| crystal | symmetry | case | observed | method | result |
|---|---|---|---|---|---|
| AgFeO2 | Cmcm | - | AgFeO2 (3-layer polytype, R-3m): optical gap 1.82 eV (powder, diffuse reflectance) | r²SCAN | computed band gap 0.9 eV |
| Re2Al | I4/mmm | with the lattice vectors of Au2Al | - | MS2 | density of states within about 0.2 eV of the Fermi level 0.591 states/eV per atom; mean Fermi velocity 4.904 10⁵ m/s |
| BiSb3Se3Te3 | R3m | - | - | PBE+D3(BJ) | lattice constant a 4.180 Å; lattice constant c 57.89 Å; density 6.789 g/cm³; mean distance to the nearest neighbour 2.950 Å |
| WTa2N3 | P-6m2 | - | - | PET-OMat-S (machine-learned potential) | lowest optical phonon at the zone centre (negative if imaginary) 104.5 cm⁻¹ |